* TaMoN2 [P3m1], (11-20) surface, 6.1 Å film: PBEsol work function 3.9 eV
* (100) PtTiSiGe surface [Pmn2<sub>1</sub>, No. 31], d<sub>slab</sub> = 3.6 Å: PBE ionization energy 4.1 eV
* Zn3S2Se [P21], neutral S vacancy (site 2 of 2), 24-atom cell: HSE06@PBE calculated widest gap near the Fermi level 2.502 eV, calculated gap between filled and empty levels 2.502 eV
* ReO<sub>3</sub> [P6<sub>3</sub>22, No. 182], +1.5% biaxial strain in the (0001) plane: PBEsol lattice constant a 4.920 Å; vs experiment: unstrained ReO3 (P6322): a = 4.848, c = 4.48 Å
* Na2Au [I4/mcm], (100) surface, 14.8 Å film: r²SCAN+SOC work function 2.5 eV
* NaV2O4 [P2/m]: PBEsol+U largest spin moment on one atom 1.474 μB
* VGe3 [Pm-3n], Si substituting for Ge, 8.33% Si: PBEsol density of states within about 0.4 eV of the Fermi level 0.644 states/eV per atom, spin polarisation near the Fermi level -19.01 %, net spin moment of the cell 5.987 μB, largest spin moment on one atom 1.277 μB
* ZnCdMgO<sub>3</sub> [P3m1, No. 156]: MACE-MPA-0 (machine-learned potential) volume 14 Å³/atom
* Al<sub>2</sub>AsP [P-4m2, No. 115]: rev-vdW-DF2 volume 22 Å³/atom
* MgCaH<sub>4</sub> [P2<sub>1</sub>/m, No. 11]: MACE-MPA-0 (machine-learned potential) energy of formation -0.4 eV/atom
* Cd2Hg3ZnTe6 [Cm]: MACE-MPA-0 (machine-learned potential) shear modulus (Hill average) 13.66 GPa, Young's modulus (Hill average) 36.25 GPa, Poisson's ratio (Hill average) 0.327, longitudinal speed of sound in a polycrystal 2.871 km/s, transverse speed of sound in a polycrystal 1.456 km/s, elastic Debye temperature 147.7 K
* Au2InGa2 [P63/mmc], (0001) surface, 19.3 Å film: r2SCAN density of states within about 0.2 eV of the Fermi level 0.358 states/eV per atom